First-principles data

Task: estimate the DFT-r2SCAN result for In7AlP7As (Pm).
Answer: volume 25.3 Å³/atom

In experiments on unstrained WS2 (R3m), the volume is 17.74 Å³/atom (diffraction).
Task: estimate the optB88-vdW result for rhombohedral WS2 (-2% equibiaxial strain in (10-10)).
Answer: volume 17.7 Å³/atom

Task: estimate the DFT-PBE result for BaCaF2Cl2 (R-3m) (at 1 GPa).
Answer: volume 23.9 Å³/atom

Experiment gives RbLiS (P4/nmm) a volume of 23.67 Å³/atom (diffraction).
Task: estimate the DFT-PBE result for RbLiS (P63/mmc).
Answer: volume 25.6 Å³/atom

Q: What does DFT-PBE give for HfMo2N3 (Immm)?
A: The volume is 10.9 Å³/atom.

Q: What does MACE-MPA-0 (machine-learned potential) give for BiSb (Fm-3m)?
A: The volume is 32.5 Å³/atom.

Q: What does PET-OMat-S (machine-learned potential) give for Ga3Ge (Pm-3m)?
A: The volume is 19.1 Å³/atom.

In experiments on TaS2 (Fmm2) at ambient pressure, the volume is 35.06 Å³/atom (diffraction).
Task: estimate the PBE+D3(BJ) result for 1T-TaS2 (at 4 GPa).
Answer: volume 17.3 Å³/atom

Task: estimate the PET-OMat-S (machine-learned potential) result for Fe2Co (Fmmm) (-0.75% biaxial strain in the (010) plane).
Answer: volume 11.3 Å³/atom

Q: What does DFT-PBEsol give for Ti4AlGeC2 (P-6m2)?
A: The volume is 13.4 Å³/atom.

Q: What does DFT-PBE give for AuS (F-43m)?
A: The volume is 22.9 Å³/atom.

Experiment gives unstrained FeNi (P4/mmm) a volume of 11.49 Å³/atom (diffraction).
Task: estimate the AM05 result for L10 FeNi (P4/mmm) (+2% biaxial strain in the (001) plane).
Answer: volume 10.9 Å³/atom